Calculated properties

Crystal  Symmetry  System  Functional  Mean atomic volume [Å^3/atom]  lab value
ZrTaC2  P4mm  -  DFT (r2SCAN)  12.0  -
VNi  P2_1/m  ε_[010] = -1.6%, uniaxial  r²SCAN+rVV10  11.5  -
RbKMg2Sb2  P4mm  -  DFT-PBEsol  32.1  -
NaSrSb  F-43m  -  PET-OMAD-S (machine-learned potential)  36.0  -
1T-TiS2  P-3m1  -  HSE06+D3(BJ)  17.9  volume 19.14 Å³/atom (diffraction)
Ca2ZnCd3Ga2Al2  C2  -  DFT (r2SCAN)  21.4  -
GeS2  P3121  -  DFT-PBEsol  22.6  GeS2 (I-42d): volume 22.88 Å³/atom (diffraction)
Sr4CaS5  I4/mmm  -  DFT (r2SCAN)  26.7  -
zinc-blende BP  F-43m  -  optPBE-vdW  11.9  volume 11.68 Å³/atom (diffraction)
PdO2  Pa-3  -  SevenNet-l3i5 (machine-learned potential)  11.7  -
Nb3Mo3N4  P4mm  -  hybrid DFT (HSE06)  11.4  -
CaMgZnAl  F-43m  at 1.5 GPa  hybrid DFT (HSE06)  20.8  -
VAl2F4  I4/mmm  -  DFT (r2SCAN)  17.6  -
PdTe5  P-1  -  DFT (r2SCAN)  29.3  -
ZrPtS4  C2/m  -  rVV10  21.2  -
V8Au  I4/mmm  +1% (001) biaxial strain  hybrid DFT (HSE06)  13.6  -